In the lab, VO2 (P21/c) shows a volume of 9.79 Å³/atom (diffraction). Calculations on VO2 [P42nm] with r2SCAN yield a volume of 9.8 Å³ per atom.
Calculations on Cs20P6TeCl14 [P-3, #147] with r2SCAN yield a magnetic moment of 0.00 μB per atom.
With r2SCAN, we obtain for CaNiAu5As3 [P21/c, #14] a magnetic moment of 0.00 μB per atom.
With PBEsol+DMFT at 600 K with a fixed double counting, we obtain for VPd2 [Pnma, #62] (double counting: fixed, bands: pbesol, kelvin: 600) a magnetic ions' share of the states at the poorer edge of the gap by DMFT, taken as 0 if there is no gap or a wide band sets it of 0.00 %.
Calculations on CrNbRuSe6 [R3m, #160] with r²SCAN+rVV10 yield a formation energy of -0.68 eV per atom.
Experiment gives CrS (monoclinic, C2/c) an ordered moment of 3.4 μB (for Cr, neutron diffraction). With r2SCAN, we obtain for CrS (chromium monosulfide) [Cmcm, #63] (remark: the magnetic order is undecided) a largest atomic moment of 3.24 μB and a magnetisation of 0.00 T.
With r²SCAN+rVV10, we obtain for Mo2Te3 [Cmcm, #63] (remark: the magnetic order is undecided) a largest atomic moment of 0.36 μB, a magnetisation of 0.06 T, a size of the spin polarisation at Fermi level of 86 % and a lead of parallel spins over the best other order of 1 meV per magnetic atom.
With r2SCAN, we obtain for La2PrScSe6 [Pnnm] (no spin) a density of 5.87 g/cm³.
Experiment gives LiBeP (P4/nmm) a volume of 13.15 Å³/atom (diffraction). With r2SCAN, we obtain for LiBeP [P63mc, #186] a volume of 12.0 Å³ per atom.
With r2SCAN, we obtain for ScV6O8 [I-42m, #121] a density of 5.17 g/cm³, an energy above competing phases of 88 meV/atom, a cohesive energy of 6.17 eV/atom and a states at Fermi level of 0.62 per eV per atom.
With r²SCAN+U, we obtain for Li3NiMnAlMo2O8 [C222] a shear modulus of 92 GPa and a Young's modulus of 230 GPa.
Calculations on the (01-12) surface plane of Ru3B [R-3c, #167] with r2SCAN yield a surface energy of 1.86 J/m².
With r²SCAN+rVV10, we obtain for Zn2BeTe3 [P31, #144] a volume of 26.2 Å³ per atom.
Calculations on MoF4 (molybdenum tetrafluoride) [R-3, #148] with r²SCAN+U+rVV10 yield a calculated band gap of 2.26 eV.
With r2SCAN, we obtain for ScTa6Ge [P-1, #2] a formation energy of -0.22 eV per atom.
Calculations on K3SnTe3 [C2/m, #12] with DD-r²SCANH with spin-orbit coupling yield a calculated band gap of 2.42 eV.